Simulation summary

At the r2SCAN+rVV10 level, potassium barium bromide (K₂BaBr₆) (space group P1̄) shows a shear modulus of 8 GPa and a Young's modulus of 21 GPa.
At the r²SCAN level, the (311) surface of In32BP31 (space group P-43m) shows a surface energy of 0.87 J/m2.
At the r2SCAN+U level, rutile FeF2 (space group P42/mnm) shows a net moment of 0.00 μB/atom. Measurements on FeF2 (amorphous) find a saturation moment per atom of 1.3 μB (film, approximate; saturated at high field, below 21 K, magnetization).
At the r2SCAN0 level, Ca7 Cd1 O16 (space group P1) shows a calculated band gap of 6.04 eV.
At the r2SCAN+rVV10 level, the chalcopyrite lithium indium diselenide(110) surface (atoms: as cut) shows a semilocal ionisation energy of 5.57 eV and a semilocal electron affinity of 3.35 eV.
At the r2SCAN, from the Fermi surface level, cubic Laves phase LuIr₂ shows a mean plasma frequency of 2.71 eV.
According to HSE06+D3, strontium bismuth selenide (Sr₂Bi₂Se₅) (space group P3̄m1) has a calculated band gap of 1.13 eV.
According to HSE, BaSb2B2O7 (space group R32) has a calculated band gap of 3.54 eV.
According to a fit to the RPA's screening (on r2SCAN's bands), yttrium zinc phosphide (YZn₃P₃) (space group P6₃/mmc) has an inverse range of the screening of 1.27 Å⁻¹.
At the r²SCAN level, titanium tin oxide (Ti₃SnO₈) (space group Cmmm) (remark: without LO-TO splitting) shows a top optical phonon of 796 cm-1.
According to r²SCAN, the V-Mn-Al compound VMn₂Al₅ (space group I4/mmm) has a shear modulus of 95 GPa and a Young's modulus of 221 GPa.
At the r²SCAN level, lanthanum bismuth oxide (La₁₀Bi₈O₂₇) (space group P1) shows a density of 7.10 g/cm³, an energy above competing phases of 3 meV/atom and a cohesive energy of 5.65 eV/atom.
At the r2SCAN+rVV10 level, C₆O₂F₄ (fluoranil) (space group P2₁/c) shows a volume of 11.5 Å³/atom. Experimentally, it has a volume of 12.27 Å³/atom (100 K, diffraction).
At the the study of doping limits (r2SCAN, against HSE06's band edges) level, Cu3AsS4 (space group Pmn21) shows a n-type doping limit below the conduction-band bottom of 0.355 eV and a p-type doping limit above the valence-band top of -1.14 eV.
According to r²SCAN, the Mg-Ni-Cu compound MgNi₄₇Cu₁₆ (space group I4/mmm) (remark: the magnetic order is undecided) has a net moment of 0.40 μB/atom.
At the r²SCAN level, YAlC (space group Cmcm) shows a bulk modulus of 107 GPa.
According to HSE, lead tungsten oxide (PbW₂O₈) (space group P2/c) has a net moment of 0.00 μB/atom.
According to r2SCAN+U, the Na₂MgCrF₇ weberite(013) surface has a surface energy of 0.72 J/m2.
According to r²SCAN, the K-Au-Cd compound KAu₂Cd₄ (space group I4/mmm) has an energy of formation of -0.14 eV/atom.
At the r²SCAN level, B2 Rh5 Sc2 Si1 (space group P4/mbm) shows a share of the equilibrium shape on {001} of 0.0 %.
According to r2SCAN+rVV10, the (100) surface of MoGa15Ge4Sb8Te4 (space group P1) (remark: may be polar) has a surface energy of 0.71 J/m2.
According to HSE, Cd(H₂PO₃)₂·H₂O (space group P1̄) has a calculated least direct gap of 7.02 eV.
At the r²SCAN level, CdUO₄ (cadmium uranate) (space group R3̄m) shows a net moment of 0.00 μB/atom.
At the r²SCAN level, S3 Se1 Zn4 (space group R3m) shows a density of 4.46 g/cm³, an energy above competing phases of 10 meV/atom and a cohesive energy of 3.10 eV/atom.
At the r²SCAN level, the Pt-Sn-Bi compound Pt₃SnBi₂ (space group Cmcm) shows a volume of 22.1 Å³/atom.
At the r²SCAN level, Cu16 Fe8 Ir1 Se32 Si7 (space group C2) shows a largest atomic moment of 3.28 μB, a magnetisation of 0.00 T and a lead of parallel spins over the best other order of -10 meV per magnetic atom.
According to r2SCAN+rVV10, the (001) surface plane of barium hafnium sulfide (Ba₆Hf₅S₁₆) (space group I4/mmm) has a surface energy of 0.45 J/m2.
According to HSE, magnesium cadmium sulfide (Mg₅CdS₆) (space group C2/m) has a calculated least direct gap of 3.09 eV and a calculated band gap with spin-orbit coupling of 3.07 eV.
According to r²SCAN, zirconium thallium carbide (Zr₅Tl₂C₃) (space group R3̄m) has an elongation of the equilibrium shape of 1, a flatness of the equilibrium shape of 1.02, a share of the equilibrium shape on its main form of face of 35 %, a mean surface energy of the equilibrium shape of 1.791 J/m², a formation energy of a 5 nm particle of -0.565 eV per atom and a sphericity of the equilibrium shape of 0.91.
At the r²SCAN level, F1 La5 N4 (space group Immm) shows a volume of 18.4 Å³/atom.
At the HSE level, usovite (Ba₂CaMgAl₂F₁₄) shows a calculated least direct gap of 9.75 eV.
At the r²SCAN level, lithium niobium nitride (LiNbN₂) (space group Pnma) shows a shear modulus of 63 GPa and a Young's modulus of 160 GPa.